paramelaconite (Cu4O3) by LDA -> cell length a 5.725 angstrom, unit cell dimension c 9.637 angstrom [measured: a = 5.84, c = 9.93 Å (paramelaconite, tetragonal)]
ThCr2Si2-type LaPd2As2 by r²SCAN -> V/N 19.6 A^3/atom
antifluorite Mg2Sn (space group Fm-3m) by LAK -> elastic stiffness coefficient c33 79.6 GPa, elastic stiffness coefficient c44 37.8 GPa, elastic stiffness coefficient c66 37.8 GPa [measured: C44 36.6 GPa (300 K)]
hexagonal close-packed Y by r2SCANh -> isotropic shear modulus 31.6 GPa, Young's modulus of a randomly oriented polycrystal 76.1 GPa, Poisson coefficient ν in the isotropic approximation 0.205, elastic stiffness coefficient c11 87.4 GPa, elastic stiffness coefficient c12 28.8 GPa, elastic stiffness coefficient c13 14.7 GPa [measured: shear modulus 25.4 GPa (single crystal, Hill average of measured single-crystal constants), Young's modulus 65 GPa, Poisson's ratio 0.27 (α), C11 77.9 GPa, C12 28.5 GPa (single crystal, 300 K), C13 21 GPa (hcp, single crystal, 300 K)]
orthorhombic praseodymium lutetium selenide (PrLuSe3) (space group Cmcm), structure relaxed with r2SCAN+rVV10 by PBE0 (remark: 4f levels left out) -> theoretical band-gap energy 1.73 eV [measured: optical gap 1.56 eV (at an unstated temperature, by diffuse reflectance)]
tetragonal YNi2B2C (space group I4/mmm) by HSE06+D3 -> bulk modulus B0 209 GPa [measured: bulk modulus 200 GPa (298 K, compression under pressure)]
Ni2HfGa (space group Fm-3m) by PBE0 -> V/N 13.8 A^3/atom [measured: volume 13.81 Å³/atom (diffraction)]
Zn3As2 (space group P42/nmc), on the r2SCAN structure by DD-r2SCANH (remark: without spin–orbit coupling, which may invert its bands) -> theoretical band-gap energy 0.55 eV [measured: Zn3As2 (α): band gap 0.93 eV (298 K)]